Crystal & Symmetry & System & Functional & Remark & Result & experimental value \\
\hline
Al2 C2 Cr1 Ta3 & P3m1, no. 156 & - & AM05 & doubtful: it includes the strain energy of another functional's geometry & E$_f$ -0.45 eV atom⁻¹ & - \\
H1 In1 O3 S1 & P$\bar{1}$, no. 2 & - & r²SCAN & - & mean atomic volume 12.7 Å³/atom & - \\
As1 Bi5 Ga5 In1 & P3m1, no. 156 & - & PET-MAD-S 1.6 (machine-learned potential) & - & mean atomic volume 31.4 Å³/atom & - \\
C$_4$H$_{12}$I$_4$N$_2$ & P$\bar{1}$, no. 2 & - & GGA-PBEsol & - & mean atomic volume 14.6 Å³/atom & volume = 14.74 Å³/atom (295 K, diffraction) \\
V6WPd & Pmmm & - & r²SCAN & - & average DOS within approximately ±0.4 eV of the Fermi level 0.833 states/eV per atom; energy relative to the I4/mmm ordering -30.15 meV atom⁻¹ & - \\
KO & Cmce & +0.75% uniaxial strain along [100] & DFT-LDA & - & electron band mass 0.95 m0 & - \\
C2 Si1 Ti3 & P6$_3$/mmc, no. 194 & at 6 GPa & r²SCAN & - & relative change in volume ΔV/V$_0$ -2.876 % & - \\
V3MoC4 & Imma & - & N12 & doubtful: it includes the strain energy of another functional's geometry & energy relative to the P4/mmm ordering -7.426 meV atom⁻¹ & - \\
Cl5 K2 Mo1 O1 & I4mm, no. 107 & -3% uniaxial strain along [100], other dimensions held & HSE & - & net magnetic moment μ 0.11 Bohr magnetons per atom & - \\
Rb3RhO4 & I4/mmm & -2% uniaxial strain along [100] & GGA-PBEsol & - & net magnetic moment μ 0.25 Bohr magnetons per atom & - \\
Al5 As2 B2 P5 & Imm2, no. 44 & - & r²SCAN & - & E$_f$ -0.41 eV atom⁻¹ & - \\
Pb2 S4 Se3 Zn5 & R3m, no. 160 & - & r²SCAN & - & hole conductivity effective mass (directional harmonic mean) 0.416 m0 & - \\